{"formula": "Ga2CS", "sg": "I-42d", "case": "-3.6% biaxial strain in the (100) plane, other dimensions held", "xc": "PBEsol", "remark": "without LO-TO splitting", "top zone-centre optical mode [cm⁻¹]": 755}
{"formula": "BeZnTeSe", "sg": "P1", "xc": "PBEsol", "remark": "doubtful: it relaxed to a cell whose proportions differ from the given one's by over 8%", "ΔE_f [eV atom⁻¹]": -0.49}
{"formula": "CoAu3 intermetallic", "sg": "R-3m, #166", "xc": "PET-OMat-S (machine-learned potential)", "bulk modulus B [GPa]": 134}
{"formula": "palladium boride Pd2B", "sg": "Pnnm, #58", "experiment": "volume 12.47 Å³/atom (diffraction)", "xc": "optPBE-vdW", "volume per atom [A^3/atom]": 13.1}